compound & space group & case & lab value & method & remark & result \\
\hline
CaIrSi3 & I4mm, No. 107 & cell parameters taken from LaIrSi3 & - & DFT-PBEsol & - & average distance from each atom to its closest neighbor 2.520 Å; mean bond length between the Ca site and its 17 nearest neighbours 3.256 Å \\
CdTe (cadmium(II) telluride) & - & (001) plane strained biaxially by +1.5%, remaining dimensions unchanged & unstrained CdTe (zincblende, F-43m): hole mass = 0.66 m_e (77 K) & RPBE & - & hole effective mass m_h* harmonically averaged over directions 0.152 mₑ \\
ordered RuGe0.5Si0.5 & P4/mmm, No. 123 & - & RuGe0.5Si0.5 (alloy, P213): band gap = 0.2 eV (electrical transport) & LDA (VWN) & - & calculated E_gap 0.0 eV \\
InBN2 & P-4m2, No. 115 & - & - & GW (G0W0@PBE) & - & calculated E_g (direct) 1.544 eV \\
L10 PdZn & - & - & volume = 14.06 Å³/atom (diffraction) & DFT (r2SCAN) & - & V/N 14 Å3/atom \\
c-boron monophosphide & - & - & shear modulus = 157 GPa (polycrystal, derived from nanoindentation modulus and X-ray bulk modulus), Young's modulus = 362 GPa (polycrystal, nanoindentation), C11 = 315 GPa (293 K), C12 = 83 GPa (single crystal, picosecond interferometry at room temperature), C44 = 160 GPa (293 K), Poisson's ratio = 0.15 (polycrystal, derived from nanoindentation modulus and X-ray bulk modulus) & PET-OMAD-S (machine-learned potential) & - & shear modulus (VRH average) 133.9 GPa; Young's modulus (Voigt–Reuss–Hill average) 313.9 GPa; single-crystal elastic constant C11 300.2 GPa; single-crystal elastic constant C12 89.05 GPa; single-crystal elastic constant C44 156.6 GPa; Poisson's ratio (Voigt–Reuss–Hill average) 0.172 \\
bcc chromium metal & - & P = 2 GPa & - & DFT (r2SCAN) & - & D(E) averaged from about 0.2 eV below to about 0.2 eV above E_F 0.612 states/eV per atom; mean carrier speed at the Fermi energy 5.714 10⁵ m/s \\
Ni2Ga3 & P-3m1 & +1% biaxial strain in the (0001) plane & - & DFT-PBEsol & - & D(E) averaged from about 0.2 eV below to about 0.2 eV above E_F 0.289 states/eV per atom; directionally averaged bare plasma frequency 5.422 eV; Drude plasma frequency for light polarized in the basal plane 5.800 eV; intraband plasma frequency ω_p (E ∥ c) 4.573 eV; orientationally averaged ρλ figure of merit 13.02 10⁻¹⁶ Ω m²; ab-plane ρ × λ 11.53 10⁻¹⁶ Ω m² \\
Ga2AlP2Sb & Cm, No. 8 & - & - & DFT-PBEsol & - & incompressibility 72 GPa \\
NbAs (niobium monoarsenide) & I41md, No. 109 & P = 2.5 GPa & NbAs (I41md) at ambient pressure: band gap = 0 eV (a metal, no gap) & MS2 & - & calculated E_gap 0.0 eV \\
WRu2In & Fm-3m, No. 225 & - & - & r2SCAN+SOC & - & formation energy from the elements 0.1 eV/atom \\
RbN3 (rubidium azide) & P4/mmm, No. 123 & - & RbN3 (I4/mcm): bulk modulus = 18.4 GPa (295 K, in-situ high-pressure X-ray diffraction) & PET-MAD-S 1.6 (machine-learned potential) & - & incompressibility 20 GPa \\
CsCl-type MgAg & - & P = 15 GPa & - & DFT (r2SCAN) & - & D(E) averaged from about 0.2 eV below to about 0.2 eV above E_F 0.248 states/eV per atom; mean carrier speed at the Fermi energy 13.71 10⁵ m/s; directionally averaged bare plasma frequency 9.075 eV; orientationally averaged ρλ figure of merit 8.582 10⁻¹⁶ Ω m² \\
TaTi3C4 & Pm-3m & - & - & SCAN & doubtful: it includes the strain energy of another functional's geometry & E_mix (ref. TaC and TiC, both Fm-3m) -63.35 meV/atom \\
TaN (tantalum mononitride) & I41md, No. 109 & - & - & DFT-PBEsol & without LO-TO splitting & ω_max(Γ) 599 1/cm \\
Zr (zirconium) & Fm-3m, No. 225 & - & Zr (phase not stated): band gap = 0 eV (a metal, no gap) & SCAN & - & calculated E_gap 0.0 eV \\
Mo2AlN & P63/mmc, No. 194 & cell parameters taken from Ti2AlN & - & DFT-PBEsol & - & D(E) averaged from about 0.2 eV below to about 0.2 eV above E_F 0.834 states/eV per atom \\
β′-AuZn & - & - & formation enthalpy = -46.1 kJ/mol, or -0.239 eV/atom (298 K) & WC & - & formation energy from the elements -0.3 eV/atom \\
L21 HfPd2Al & - & - & - & PET-OMAD-S (machine-learned potential) & - & shear modulus (VRH average) 24.06 GPa; Young's modulus (Voigt–Reuss–Hill average) 68.71 GPa; single-crystal elastic constant C11 186.0 GPa; single-crystal elastic constant C12 144.2 GPa; single-crystal elastic constant C44 26.41 GPa; Poisson's ratio (Voigt–Reuss–Hill average) 0.428 \\
NaInSe2 & R-3m, No. 166 & - & - & GW (G0W0@PBE) & - & calculated E_gap 1.9 eV \\
ordered PbTe0.5S0.5 & P4/mmm, No. 123 & - & - & DFT-PBEsol & - & Debye characteristic temperature from elastic data 201.8 K \\
rock-salt RbCl & Fm-3m & - & bulk modulus = 15.6 GPa (NaCl structure, 298 K, adiabatic) & PET-OMAD-S (machine-learned potential) & - & incompressibility 16 GPa \\
ScGaAl2N4 & P4mm & - & - & DFT-PBEsol & doubtful & ⟨ε_∞⟩ 9.092; directionally averaged long-wavelength refractive index 3.015 \\
AlBP2 & P3m1, No. 156 & - & - & DFT-PBEsol & - & hole effective mass m_h* harmonically averaged over directions 0.408 mₑ \\